Computed values

With r2SCANh, we obtain for 2H-carborundum an electronic dielectric constant of 6.40, a frequency of the lowest Γ-point optical mode of 273 1/cm and a max. Gamma-point phonon frequency (incl. LO/TO splitting) of 994 1/cm. Experiment gives it an electronic permittivity of 6.51 (in the basal plane, long-wavelength limit of Cauchy fit to measured indices).

With r2SCANh, we obtain for tetragonal disilicon carbide (Si2C) in #96 an electronic dielectric constant of 12.96, a frequency of the lowest Γ-point optical mode of 189 1/cm and a max. Gamma-point phonon frequency (incl. LO/TO splitting) of 858 1/cm.

Calculations on rutile (titanium(IV) oxide) with HSE06 yield an electronic dielectric constant of 6.01, a frequency of the lowest Γ-point optical mode of 74 1/cm and a max. Gamma-point phonon frequency (incl. LO/TO splitting) of 828 1/cm. In experiments on it, the electronic permittivity is 7.37 (rutile, weighted mean over directions).

Calculations on AlSb in F-43m with HSEsol yield an electronic dielectric constant of 9.98, a frequency of the lowest Γ-point optical mode of 323 1/cm and a max. Gamma-point phonon frequency (incl. LO/TO splitting) of 343 1/cm. When it is measured, the electronic permittivity is 10.2 (cubic).

Calculations on monoclinic Ba2Y2ZrTiN6 in #5 with HSEsol yield an electronic dielectric constant of 6.85, a frequency of the lowest Γ-point optical mode of 60 1/cm and a max. Gamma-point phonon frequency (incl. LO/TO splitting) of 810 1/cm.

With r2SCAN, we obtain for orthorhombic BaCdSiS4 in #40 an electronic dielectric constant of 4.58.

Calculations on ilmenite-type sodium metaniobate in #148 with r2SCAN yield an electronic dielectric constant of 3.75, a frequency of the lowest Γ-point optical mode of 166 1/cm, a max. Gamma-point phonon frequency (incl. LO/TO splitting) of 812 1/cm and an average frequency ω_avg of the polar lattice vibrations of 278 1/cm.

Calculations on rhombohedral GaAl3O6 in #148 with r2SCANh yield an electronic dielectric constant of 3.19, a frequency of the lowest Γ-point optical mode of 180 1/cm and a max. Gamma-point phonon frequency (incl. LO/TO splitting) of 870 1/cm.

Calculations on LiScTi2O6 in R-3 with PBE0 yield an electronic dielectric constant of 3.93, a frequency of the lowest Γ-point optical mode of 127 1/cm and a max. Gamma-point phonon frequency (incl. LO/TO splitting) of 810 1/cm.

Calculations on rhombohedral AgIrS2 in #166 with HSE06 yield an electronic dielectric constant of 8.83, a frequency of the lowest Γ-point optical mode of 67 1/cm and a max. Gamma-point phonon frequency (incl. LO/TO splitting) of 420 1/cm.

With HSE06, on the structure from r2SCAN+U, we obtain for monoclinic CaGdTiMoO6 in #4 an electronic dielectric constant of 5.64.

Calculations on Ba6Sr4Mg2Ga2OsTa2W3O30 in P3m1 with r2SCAN+U yield an electronic dielectric constant of 4.58, a minimum optical vibrational frequency of -82 1/cm, a max. Gamma-point phonon frequency (incl. LO/TO splitting) of 862 1/cm, a greatest of the three principal refractive indices of 2.18 and a largest principal value of Z*(W) of 7.68 e.

Calculations on orthorhombic strontium carbodiimide (SrCN2) in #58 with HSEsol yield an electronic dielectric constant of 3.07, a frequency of the lowest Γ-point optical mode of 67 1/cm and a max. Gamma-point phonon frequency (incl. LO/TO splitting) of 2176 1/cm.

Calculations on cubic TlTaO3 in #221 with r2SCANh yield an electronic dielectric constant of 6.30, a frequency of the lowest Γ-point optical mode of -171 1/cm and a max. Gamma-point phonon frequency (incl. LO/TO splitting) of 656 1/cm.

With HSE06, on the structure from r2SCAN+U, we obtain for Al19CrO30 in P1 an electronic dielectric constant of 3.14.

Calculations on triclinic Rb3K3BaHfNb6O21 in #1 with r2SCAN yield an electronic dielectric constant of 4.84, a max. Gamma-point phonon frequency (incl. LO/TO splitting) of 855 1/cm and an average frequency ω_avg of the polar lattice vibrations of 187 1/cm.